Calculated properties

| compound | space group | system | method | average volume per atom [Å³ per atom] | lab value |
|---|---|---|---|---|---|
| SrCa3Mg2Ir2O12 | Pn-3 | - | r²SCAN | 11.7 | - |
| XeBr₂ (xenon(II) bromide) | Pmc2₁, No. 26 | - | r2SCAN+rVV10 | 41.6 | - |
| Zn₃Be₃P₄ | P4̄3m, No. 215 | - | r²SCAN | 15.4 | - |
| Ga₃CoO₆ | P6̄m2, No. 187 | - | r2SCAN+rVV10 | 10.1 | - |
| MgCu₃Si₄O₁₂ | Pmna, No. 53 | - | r2SCAN+U | 11.4 | - |
| Rh₄Fe₃ | C2/m, No. 12 | - | r²SCAN | 13.5 | - |
| InC | Immm, No. 71 | - | r2SCAN+rVV10 | 18.7 | - |
| MoTa₂O₇ | Pnna, No. 52 | - | r2SCAN+U+rVV10 | 11.8 | - |
| Nb₄KO₅F | P4/mmm, No. 123 | - | r²SCAN | 13.2 | volume 13.15 Å³/atom (diffraction) |
| Ir₂BiO₇ | Imma, No. 74 | - | r2SCAN+rVV10 | 13.1 | - |
| BiCo₃ | Cmcm, No. 63 | - | r2SCAN+rVV10 | 15.7 | - |
| Ga₇C | Cm, No. 8 | - | r²SCAN | 18.6 | - |
| MnIr | P63/mmc | - | r²SCAN | 13.8 | MnIr (P4/mmm): volume 13.53 Å³/atom (diffraction) |
| SiO₄S | Pmc2₁, No. 26 | - | r2SCAN+rVV10 | 14.9 | - |
| Sr2NiGa5Si | Cmcm | - | r²SCAN | 20.3 | - |
| Ni2CuC2 | P4/mbm | - | r²SCAN | 9.0 | - |
| VNi₃O₅ | P2₁/m, No. 11 | - | r2SCAN+U | 9.9 | - |
| Ni₃(AsO₄)₂ (trinickel bis(arsenate)) | R3̄m, No. 166 | - | r2SCAN+U | 10.5 | Ni3(AsO4)2 (Cmce): volume 10.51 Å³/atom (diffraction) |
| SnCu₂PS₄F | P2₁/c, No. 14 | no spin | r2SCAN+rVV10 | 18.6 | - |
| WGa₂N₄ | P3m1, No. 156 | - | r²SCAN | 10.5 | - |
| SnOS | P1̄, No. 2 | - | r2SCAN+rVV10 | 17.5 | - |
| Cu4WO5 | Cm | - | r²SCAN | 13.0 | - |
| NbTiMnN₂ | P4/nmm, No. 129 | - | r²SCAN | 10.8 | - |
| WVN₃ | C2/c, No. 15 | - | r²SCAN | 10.2 | - |